Formula  Space group  Case  Functional  Remark  Result  measured
rhombohedral HgBi2Te3  R-3m  -  r2SCAN+rVV10  -  bulk modulus K 22 GPa  -
cubic Ni3Th3Sb4  I-43d  -  HSE  -  theoretical VBM–CBM gap 1.0 eV  -
monoclinic Ca2BN2  C2/m  -  r²SCAN  -  magnetic moment 0.0 μB/atom  -
monoclinic Ba2SiTe4  P2_1/m  -  HSE  -  theoretical minimum direct band gap 1.83 eV  -
Pb2ZnWO6  Pmn21  -  r²SCAN  -  magnetic moment 0.0 μB/atom  -
tetragonal CoBiO4  I4_1md  -  r2SCAN+U  -  mean atomic volume 12 Å3/atom  -
Ce2Ru5Si4  Fmmm  -  r²SCAN  -  largest site-resolved magnetic moment 0.86 μ_B; net magnetization 0.11 T; abs((N_↑ − N_↓)/(N_↑ + N_↓)) at E_F 70 %; FM stabilisation energy against the most favourable competing order 6 meV per magnetic atom  -
tetragonal FeRb2Cl5  P4/mmm  -  r2SCAN+U  -  formation enthalpy -1.7 eV atom⁻¹  -
tetragonal Mg4BeH28B6  P-4  -  r²SCAN  -  mean atomic volume 14 Å3/atom  -
cubic AlCo4Fe3  Im-3m  -  GGA-PBE  -  largest site-resolved magnetic moment 2.81 μ_B; net magnetization 1.79 T; abs((N_↑ − N_↓)/(N_↑ + N_↓)) at E_F 25 %; FM stabilisation energy against the most favourable competing order 137 meV per magnetic atom  -
tetragonal Mo2CrO6  P4_2/mnm  -  GGA-PBE  -  magnetic moment 0.0 μB/atom  -
trigonal OsLaBr  P-3m1  -  GGA-PBE  -  theoretical density 7.08 g/cm^3; cohesive energy of the solid 5.68 eV atom⁻¹; DOS at E_F 0.46 per eV per atom  -
β-TeO3  -  start: r²SCAN  G₀W₀@r2SCAN  -  min. E_g^dir (G0W0, r2SCAN start) 3.39 eV; ΔE_g (direct minus fundamental, G0W0 from r²SCAN) 0.02 eV  -
Mg4Ni2PtO8  C2/m  -  r2SCAN+U  -  largest site-resolved magnetic moment 1.65 μ_B; net magnetization 0.00 T; FM stabilisation energy against the most favourable competing order -122 meV per magnetic atom  -
BeP2O4F4  I4122  -  an optimally tuned hybrid (PBE-based)  -  theoretical difference between the minimum direct gap and the fundamental gap with the optimally tuned hybrid functional 0.00 eV; tuned percentage of short-range HF exchange 39.5 %; Wannier function spread (tuning orbital) 3.38 Å²  -
rhombohedral Rh7Mn5Sb2  R-3m  -  r2SCAN+rVV10  -  theoretical density 10.02 g/cm^3; cohesive energy of the solid 5.08 eV atom⁻¹; DOS at E_F 0.24 per eV per atom  -
orthorhombic SiB4O5N2  Imm2  -  r²SCAN  -  theoretical density 3.39 g/cm^3; cohesive energy of the solid 6.55 eV atom⁻¹  -
tetragonal LiNaB2O4  I-4  -  r2SCAN+rVV10  -  mean atomic volume 8 Å3/atom  -
monoclinic Hf2NiSrO6  C2/m  -  r2SCAN+U  the magnetic order is undecided  largest site-resolved magnetic moment 1.69 μ_B; net magnetization 0.15 T; FM stabilisation energy against the most favourable competing order 0.0 meV per magnetic atom  -
hexagonal Ir3Hf5  P6_3/mcm  -  GGA-PBE  -  formation enthalpy -0.8 eV atom⁻¹  -
triclinic TaSrNa3O5  P-1  -  HSE  -  theoretical minimum direct band gap 5.71 eV  -
CsCl-type AlIr  -  -  r²SCAN  -  theoretical density 13.58 g/cm^3; signed distance to the hull of all other phases (positive above) -132 meV atom⁻¹; cohesive energy of the solid 6.40 eV atom⁻¹; DOS at E_F 0.18 per eV per atom  density 13.709 g/cm³ (X-ray)
tetragonal WCrPb2O6  I4mm  -  r2SCAN+U  -  mean atomic volume 13 Å3/atom  -
monoclinic WK2O3S  C2/m  -  HSE  -  mean atomic volume 21 Å3/atom  -
hexagonal Mn2RbCl5  P6/mmm  -  r2SCAN+U  -  largest site-resolved magnetic moment 4.36 μ_B; net magnetization 0.00 T; FM stabilisation energy against the most favourable competing order -44 meV per magnetic atom  -
rhombohedral InAsF6  R-3  -  HSE  -  theoretical VBM–CBM gap 4.8 eV  -
monoclinic Fe2SiO4F  C2/c  -  r2SCAN+U  -  magnetic moment 0.0 μB/atom  -
TmNi3IrB4  Pmn21  -  GGA-PBE  -  formation enthalpy -0.5 eV atom⁻¹  -
ZrH3  Pm-3n  -  GGA-PBE  -  formation enthalpy -0.4 eV atom⁻¹  -
tetragonal BiAgBa4Te2  I4/mmm  -  r2SCAN+rVV10  -  magnetic moment 0.0 μB/atom  -
hexagonal MoP  -  -  GGA-PBE  -  mean atomic volume 15 Å3/atom  volume 14.35 Å³/atom (diffraction)
cubic Ti3Sb  Pm-3m  -  r²SCAN  -  formation enthalpy -0.4 eV atom⁻¹  -